DFT results

Cr1 Mo4 Nb1 (space group P4/mmm) / r2SCAN meta-GGA / mean atomic volume 15.4 A^3/atom
Cu2 Mn3 Ni1 O24 P6 (space group P1) / r2SCAN+U / mean atomic volume 11.4 A^3/atom
Ge1 Li3 O8 Rh3 (space group R-3m) / r2SCAN meta-GGA / mean atomic volume 9.9 A^3/atom
Ru1 Ta4 W3 (space group Pmmm) / r2SCAN meta-GGA / mean atomic volume 16.5 A^3/atom
Ca8 Ni2 Zn1 (space group Cm) / r2SCAN meta-GGA / mean atomic volume 30.5 A^3/atom
Tl2Mn3S6 (space group C2/m) / r2SCAN meta-GGA / mean atomic volume 21.8 A^3/atom
La2 Ru1 Sn2 (space group C2/m) / r2SCAN meta-GGA / mean atomic volume 27.3 A^3/atom
Ga1 Ni1 (space group C2/m) / r2SCAN meta-GGA / mean atomic volume 12.8 A^3/atom; vs experiment: Ga1 Ni1 (Pm-3m): volume 12.02 Å³/atom (diffraction)
Fe5Sb2 (space group Ibam) / r2SCAN meta-GGA / mean atomic volume 14.9 A^3/atom
Al8 Ir2 Zn1 (space group C2/m) / r2SCAN meta-GGA / mean atomic volume 15.3 A^3/atom
Ce1 Er2 Ho1 N4 (space group P2/m) / r2SCAN meta-GGA / mean atomic volume 14.6 A^3/atom
FrOH·H2O (space group Amm2) / r2SCAN meta-GGA / mean atomic volume 13.4 A^3/atom